Calculated properties

LDA gives LaOI (space group P4/nmm) a theoretical smallest direct gap of 3.063 eV. In the lab, LaOI (P4/nmm) shows an optical gap of 4.82 eV (powder, diffuse reflectance edge).

HSE06@PBE predicts that the (100) surface of theta-Al2O3 (thickness t = 17.2 Å) has a theoretical smallest direct gap of 6.336 eV. Experimentally, bulk Al2O3 (α, R-3c) has a band gap of 8.8 eV (direct).

HSE06@PBE gives the (11-20) surface of MgHgS2 (space group R3m) (4.1 Å film) a theoretical smallest direct gap of 3.755 eV.

HSEsol predicts that the (10-10) surface of 4H-ZnS (thickness t = 13.3 Å) has a theoretical smallest direct gap of 2.872 eV. Experiment gives bulk ZnS (4H, P63mc) a band gap of 3.85 eV.

PBEsol gives the (111) surface of cubic Ag2O (space group Pn-3m) (thickness t = 8.1 Å) a theoretical smallest direct gap of 0.597 eV. Experimentally, bulk Ag2O (Pn-3m) has a band gap of 1.2 eV (approximate value).

LAK gives the (100) surface of trirutile MgBi2O6 (thickness t = 9.7 Å) a theoretical smallest direct gap of 0.976 eV. Measurements on MgBi2O6 (P42/mnm) find an optical gap of 1.8 eV (at an unstated temperature, on a degenerate n-type polycrystal).

HSE06@PBE gives an atomically thin sheet of rhombohedral InGaSSe (space group R3m) (1 ML) a theoretical smallest direct gap of 2.787 eV.

HSE06 predicts that trigonal SnSi3C4 (space group P3m1) has a theoretical smallest direct gap of 3.616 eV.

HSE06@PBE predicts that the (010) surface of monoclinic InGa2P2As (space group Cm) (thickness t = 6.0 Å) has a theoretical smallest direct gap of 1.587 eV.

HSE06@PBE gives the (10-11) surface of T2-MgAl2C2 (thickness t = 5.2 Å) a theoretical smallest direct gap of 2.273 eV.

optB88-vdW predicts that Sn2PtS3Se3 (space group Cm) has a theoretical smallest direct gap of 0.956 eV.

PBE predicts that the (100) surface of tetragonal RbGaF4 (space group I-4m2) (thickness t = 14.8 Å) has a theoretical smallest direct gap of 4.986 eV.